{"formula": "ZrPt8", "sg": "I4/mmm, #139", "xc": "DFT (PBEsol)", "D(E) averaged from about 0.2 eV below to about 0.2 eV above E_F [states/eV per atom]": 0.911}
{"formula": "TaPt6Sn", "sg": "P4/mmm, #123", "case": "(001) plane strained biaxially by -4.5%, remaining dimensions unchanged", "xc": "r2SCAN meta-GGA", "average nearest-neighbour interatomic distance [angstrom]": 2.696, "min. Sn–1NN distance [angstrom]": 2.696, "longest Sn bond length in the first coordination shell [angstrom]": 2.827}
{"formula": "VGaF3", "sg": "Pm-3m, #221", "xc": "SevenNet-0 (machine-learned potential)", "remark": "doubtful: the cell is unstable against strain in DFT", "compression modulus [GPa]": 75}
{"formula": "ordered In0.75Al0.25As0.5Sb0.5", "sg": "P-4m2, #115", "case": "uniaxial strain ∥ [100]: +2.4%", "xc": "r2SCAN meta-GGA", "strain energy E_s [meV atom⁻¹]": 3.828, "applied uniaxial stress (σ > 0 for tension) [GPa]": 1.696}
{"formula": "Hg2Zn4SeTe5", "sg": "P3m1, #156", "xc": "r2SCAN meta-GGA", "C33 [GPa]": 91.64, "C44 [GPa]": 17.13, "Poisson's ratio (Voigt–Reuss–Hill average)": 0.316, "speed of sound (longitudinal, polycrystalline) [km s⁻¹]": 3.375, "polycrystalline transverse sound velocity [km s⁻¹]": 1.752, "Debye temperature from elastic constants [K]": 188.6}
{"formula": "alpha-tungstia", "sg": "P4/ncc, #130", "case": "uniaxial strain ∥ [001]: +0.75%", "xc": "PET-OMAD-S (machine-learned potential)", "strain energy E_s [meV atom⁻¹]": 0.391, "applied uniaxial stress (σ > 0 for tension) [GPa]": 1.191}
{"formula": "CaAs", "sg": "P6_3/mmc, #194", "case": "wurtzite starting geometry", "xc": "DFT-LDA", "atomic volume [Å^3/atom]": 31.0, "measured": "CaAs (P-62m): volume = 26.39 Å³/atom (diffraction)"}
{"formula": "MnCuCo4Sn2", "sg": "P4/mmm, #123", "xc": "PET-OMat-S (machine-learned potential)", "atomic volume [Å^3/atom]": 13.4}
{"formula": "Nb4Zn3", "sg": "P6/mmm", "xc": "DFT-LDA", "D(E) averaged from about 0.2 eV below to about 0.2 eV above E_F [states/eV per atom]": 0.558, "Hill shear modulus [GPa]": 104.5, "isotropic Young's modulus in the Voigt–Reuss–Hill (VRH) scheme [GPa]": 264.8, "C11 [GPa]": 336.2, "C12 [GPa]": 100.3, "C13 [GPa]": 118.2}
{"formula": "Cr3S4", "sg": "R-3, #148", "xc": "DFT (PBEsol)", "atomic volume [Å^3/atom]": 15.5, "measured": "Cr3S4 (C2/m): volume = 15.71 Å³/atom (diffraction)"}
{"formula": "B2 lead monotelluride", "xc": "DFT-LDA", "reflectance (589 nm) [%]": 63.55, "real refractive index (589 nm)": 3.842, "589 nm extinction coefficient": 4.327, "real refractive index (193 nm)": 0.801, "193 nm extinction coefficient": 1.917, "measured": "PbTe (Fm-3m): refractive index = 5.7 (infrared)"}
{"formula": "C6H16Al2Cl4N2", "sg": "P-1", "case": "at 0.5 GPa", "xc": "DSH", "calculated smallest valence-to-conduction band gap at the same k-point [eV]": 9.521}
{"formula": "BaCa2Ag2Ga2", "sg": "R-3m, #166", "xc": "PET-OMat-S (machine-learned potential)", "remark": "without LO-TO splitting", "highest phonon wavenumber at q = 0 (without LO–TO splitting) [cm⁻¹]": 173}
{"formula": "CsK2Cr3Te6", "sg": "C2/m", "case": "no spin", "xc": "DFT (PBEsol)", "energy relative to the FM-initialized state [meV per Cr atom]": 994.2}
{"formula": "Ru2Sn3Pb", "sg": "Fmm2, #42", "xc": "PET-OMat-S (machine-learned potential)", "remark": "without LO-TO splitting", "highest phonon wavenumber at q = 0 (without LO–TO splitting) [cm⁻¹]": 203}
{"formula": "Zr4IrZn3", "sg": "Pmmm, #47", "xc": "DFT-LDA", "D(E) averaged from about 0.2 eV below to about 0.2 eV above E_F [states/eV per atom]": 0.634}
{"formula": "BiMoN3", "sg": "Ama2", "case": "-1% uniaxial strain along [100]", "xc": "SevenNet-l3i5 (machine-learned potential)", "strain energy E_s [meV atom⁻¹]": 0.716, "applied uniaxial stress (σ > 0 for tension) [GPa]": -1.394}
{"formula": "Sr4PbSeI2", "sg": "P2/m, #10", "xc": "SevenNet-0 (machine-learned potential)", "remark": "doubtful: it relaxed to a cell whose proportions differ from the given one's by over 8%", "compression modulus [GPa]": 19}
{"formula": "Ta2MoS5Se", "sg": "Cm, #8", "xc": "HSE06+D3(BJ)", "calculated energy band gap [eV]": 0.00}
{"formula": "CsKMnCl4Br2", "sg": "I-4m2, #119", "xc": "r2SCAN meta-GGA", "net magnetic moment μ [μ_B/atom]": 0.33}
{"formula": "NaRhF6", "sg": "R-3, #148", "case": "(0001) plane strained biaxially by +1%, remaining dimensions unchanged", "xc": "r2SCAN meta-GGA", "D(E) averaged from about 0.2 eV below to about 0.2 eV above E_F [states/eV per atom]": 0.692, "spin polarization near E_F [%]": -100, "largest single-site spin moment (m_max) [μB]": 1.232, "mean in-plane normal stress in the tension-positive convention [GPa]": 0.280}
{"formula": "ScHfLuTi5", "sg": "Amm2, #38", "xc": "DFT (PBEsol)", "D(E) averaged from about 0.2 eV below to about 0.2 eV above E_F [states/eV per atom]": 0.893}
{"formula": "RbLiZnTe2", "sg": "I-4m2, #119", "xc": "DFT-LDA", "ΔE_f [eV/atom]": -0.88}
{"formula": "KMgCuSe2", "sg": "P2/c, #13", "case": "with the lattice vectors of KMgCuS2", "xc": "DFT (PBEsol)", "remark": "doubtful", "orientationally averaged effective hole mass (harmonic average) [mₑ]": 0.948}
{"formula": "C6H14N2Te10", "sg": "P-1, #2", "case": "uniaxial strain ∥ [100]: -2.4%", "xc": "rVV10", "calculated energy band gap [eV]": 0.61}
{"formula": "LuCo2In", "sg": "Pmma, #51", "xc": "r2SCAN meta-GGA", "calculated density [g/cm3]": 9.705, "average nearest-neighbour interatomic distance [angstrom]": 2.569, "a [angstrom]": 4.918, "b lattice parameter [angstrom]": 3.974, "unit cell dimension c [angstrom]": 7.137, "mean bond length between the Lu site and its 13 nearest neighbours [angstrom]": 3.079}
{"formula": "C2H6Zn", "sg": "P2_1/c, #14", "case": "2 GPa", "xc": "r²SCAN+D3(BJ)", "remark": "without LO-TO splitting", "highest phonon wavenumber at q = 0 (without LO–TO splitting) [cm⁻¹]": 3135}
{"formula": "CoSnNi6", "sg": "P4/mmm, #123", "xc": "r2SCAN meta-GGA", "atomic volume [Å^3/atom]": 11.7}
{"formula": "RuNi3GeSi3", "sg": "R3, #146", "xc": "MACE-MPA-0 (machine-learned potential)", "ΔE_f [eV/atom]": -0.44}
{"formula": "distrontium stannate (Sr2SnO4)", "sg": "P4_2/ncm, #138", "case": "uniaxial strain ∥ [001]: -1%", "xc": "r2SCAN meta-GGA", "median ħω of optical transitions [eV]": 9.442, "strain energy E_s [meV atom⁻¹]": 0.793, "applied uniaxial stress (σ > 0 for tension) [GPa]": -1.596}
{"formula": "Tl2GeSe3", "sg": "P-1, #2", "case": "under biaxial strain of -0.75% in the (001) plane", "xc": "GLLB-SC", "calculated smallest valence-to-conduction band gap at the same k-point [eV]": 2.227, "measured": "unstrained Tl2GeSe3 (triclinic, P-1): band gap = 1.7 eV"}
{"formula": "C12H12Cl4N2Ni", "sg": "P-1, #2", "case": "with the lattice vectors of C12H12Cl4N2Pd", "xc": "HISS", "conduction-band effective mass [mₑ]": 1.12}